Computed values

ScTiP2 [I4_1/amd, No. 141], using the ScHfP2 cell parameters by PBEsol+DMFT → largest lasting moment of a d shell in the paramagnet 0.214 μB, largest instantaneous moment of a d shell 1.588 μB, mass enhancement of the quasiparticles 1.201
BaPtIn5 [P4/mmm, No. 123] by AM05 → volume 25.5 Å³ per atom
BiSb3Te6 [Pm, No. 6] by r2SCAN+D3(BJ) → mean electron effective mass 0.12 electron masses
ordered Ga0.4Sc0.6N [R3m, No. 160] by PBEsol → static dielectric constant 12.6
ordered PbSe0.5Te0.5 [Pmm2, No. 25] by PBEsol → volume 31.3 Å³ per atom
TiVW2N4 [Pmm2, No. 25] by PBEsol → calculated band gap 0.00 eV
ordered ZnS0.4Se0.6 [Imm2, No. 44] by MS1 → calculated smallest direct gap 2.009 eV [experimental value: ZnS0.4Se0.6 (alloy, F-43m): band gap = 2.83 eV (film, optical transmittance)]
K3ClBr2 [P-3m1, No. 164], at a pressure of 0.5 GPa by DD-RSH-CAM → calculated band gap 8.01 eV
LaLuZrGa2 [I-4m2] by PBEsol → lowest optical phonon at the zone centre (negative if imaginary) 82.71 cm⁻¹
Ga2AlAs3 [I-4m2, No. 119], biaxially strained by -1% in the (001) plane by PBEsol → volume 22.5 Å³ per atom
CaS3 [Aea2], -2.25% biaxial strain in the (001) plane by r2SCAN+D3(BJ)-ATM → volume 21.5 Å³ per atom
ZrNb2W [P4/mmm, No. 123] by PBEsol → bulk modulus 166 GPa
NiAs-type NbS [P6_3/mmc, No. 194], relaxed from the NiAs structure type by HSE06 → calculated band gap 0.00 eV
RbK2NaBr4 [P2/m, No. 10], using the RbK2NaI4 cell parameters by PBEsol → lowest optical phonon at the zone centre (negative if imaginary) -51.57 cm⁻¹, mean electronic relative permittivity 2.443, long-wavelength refractive index (mean over directions) 1.563
K2NiF4-type Ca2SiO4 by rigid-ion Morse (force field) → volume 11.0 Å³ per atom [experimental value: Ca2SiO4 (P21/c): volume = 12.32 Å³/atom (diffraction)]
NbTi2Mo5 [I4/mmm, No. 139] by PBEsol → volume 15.5 Å³ per atom
InGaS3 [Cmc2_1, No. 36], under uniaxial strain of -3% in the [100] direction, other dimensions fixed by HSE06+D3(BJ) → lowest optical phonon at the zone centre (negative if imaginary) 45.22 cm⁻¹
MgLaCuAu [R3m, No. 160] by r2SCAN+SOC → density of states within about 0.2 eV of the Fermi level 0.652 states/eV per atom, mean Fermi velocity 4.803 10⁵ m/s
BaScGeF [P4/nmm, No. 129] by PBEsol (remark: doubtful) → hole mass (harmonic mean over directions) 0.973 m_e
SrInS2Cl [C2/m, No. 12] by PBEsol (remark: without LO-TO splitting) → highest zone-center phonon frequency 303 cm⁻¹
LiNbO3-type MgTiO3 [R3c], +1% uniaxial strain along [11-20] by r2SCAN → mean transverse strain -0.278 %
PbCdSe2 [R-3m, No. 166] by PET-MAD-S 1.6 (machine-learned potential) → elastic constant C44 28.21 GPa, Poisson's ratio (Hill average) 0.319, longitudinal speed of sound in a polycrystal 3.423 km/s, transverse speed of sound in a polycrystal 1.765 km/s, elastic Debye temperature 198.4 K
CaLa2Zn [P4/mmm], -1.6% biaxial strain in the (100) plane by PET-OMat-S (machine-learned potential) → volume 33.1 Å³ per atom
HgZn4Se2Te3 [R3m, No. 160], uniaxial [11-20] strain of +2.4% by r2SCAN → volume 27.8 Å³ per atom
Sr2MgAlIn2 [Cm], +2.25% uniaxial strain along [010] by PBEsol → density of states within about 0.2 eV of the Fermi level 0.429 states/eV per atom, energy relative to the unstrained cell 2.881 meV/atom, uniaxial stress, positive in tension 1.425 GPa
Ga3PAsSb [P3m1, No. 156] by HSE06 (remark: doubtful) → calculated band gap 0.35 eV
Ga2AlSb3 [I-4m2, No. 119] by r2SCAN (remark: without LO-TO splitting) → highest zone-center phonon frequency 334 cm⁻¹
Sn2TiSe4Te2 [C2/m, No. 12] by vdW-DF3-opt2 (remark: doubtful: this method may have relaxed the cell to another structure than the given one) → formation energy -0.49 eV per atom
Ti4PdInC2 [P-6m2, No. 187], using the Ti4CuInC2 cell parameters by r2SCAN → density of states within about 0.2 eV of the Fermi level 0.683 states/eV per atom
ScCuGa2 [R-3m, No. 166] by PBEsol → elastic constant C13 57.97 GPa, elastic constant C33 111.4 GPa, elastic constant C44 54.92 GPa, Drude plasma energy (mean over directions) 5.051 eV, Drude plasma energy (in the basal plane) 5.089 eV, Drude plasma energy (along c) 4.973 eV
Cd3In2GaP3Se3 [Cm], +1.6% biaxial strain in the (010) plane by r2SCAN (remark: without LO-TO splitting) → highest zone-center phonon frequency 339 cm⁻¹
ZrN [P-62m, No. 189], biaxially strained by +2.4% in the (0001) plane by HSE06 (remark: without LO-TO splitting) → highest zone-center phonon frequency 655 cm⁻¹